Task: estimate the rev-vdW-DF2 result for InGaAlTe<sub>3</sub> in Cm.
Answer: electron effective mass 0.22 mₑ

Task: estimate the r²SCAN result for PtAgCuAl in Pmmm.
Answer: average volume per atom 14.4 Å^3/atom

Task: estimate the PBEsol result for FeCo<sub>2</sub>Sn in P4/mmm.
Answer: net spin moment 1.30 μB per atom
Experiment gives FeCo2Sn (Fm-3m) a saturation moment per atom of 1.295 μB (film, 5 K, magnetometry).

Q: What does HSE06 give for Cd<sub>2</sub>Hg<sub>4</sub>S<sub>3</sub>Se<sub>3</sub> in Cm (-0.8% equibiaxial strain in (100))?
A: The calculated lowest direct bandgap is 0.562 eV.

Q: What does r2SCAN+D3(BJ) give for Li<sub>2</sub>HgSiSSe<sub>3</sub> in Cm?
A: The electron effective mass is 0.21 mₑ.

Task: estimate the mBJ result for tetragonal beta-Bi<sub>2</sub>O<sub>3</sub> (+1% strain along [110], no Poisson relaxation).
Answer: calculated lowest direct bandgap 2.569 eV
Experiment gives unstrained Bi2O3 (β, tetragonal, P-421c) a band gap of 2.58 eV.

Task: estimate the r²SCAN result for LiScTaCoCu<sub>2</sub>Al<sub>3</sub> in Pm.
Answer: mean density of states in a window of roughly ±0.2 eV centred on E<sub>F</sub> 0.646 states/eV per atom

Q: What does TASK give for CHI3 in P63 (at 3 GPa)?
A: The hole conductivity effective mass (directional harmonic mean) is 0.655 mₑ.

Q: What does PBEsol give for La2CuP2O in C2/m (-0.5% biaxial strain in the (001) plane)?
A: The mean density of states in a window of roughly ±0.4 eV centred on E<sub>F</sub> is 0.132 states/eV per atom, the energy relative to the unstrained structure is 0.721 meV per atom and the ⟨σ<sub>∥</sub>⟩ (tension positive) is -1.067 GPa.

Task: estimate the PBEsol result for LiAgIn<sub>2</sub>Se<sub>4</sub> in I-4 (-1% equibiaxial strain in (100)).
Answer: electron effective mass 0.11 mₑ

Task: estimate the WC result for Mg<sub>2</sub>RuH<sub>6</sub> in Fm-3m (at 6 gigapascals) (remark: doubtful).
Answer: hole conductivity effective mass (directional harmonic mean) 8.488 mₑ

Q: What does LDA give for PdS in P6<sub>3</sub>/mmc ((0001) plane strained biaxially by +2%, remaining dimensions unchanged)?
A: The mean density of states in a window of roughly ±0.2 eV centred on E<sub>F</sub> is 0.518 states/eV per atom, the energy relative to the unstrained structure is 11.35 meV per atom and the ⟨σ<sub>∥</sub>⟩ (tension positive) is 6.016 GPa.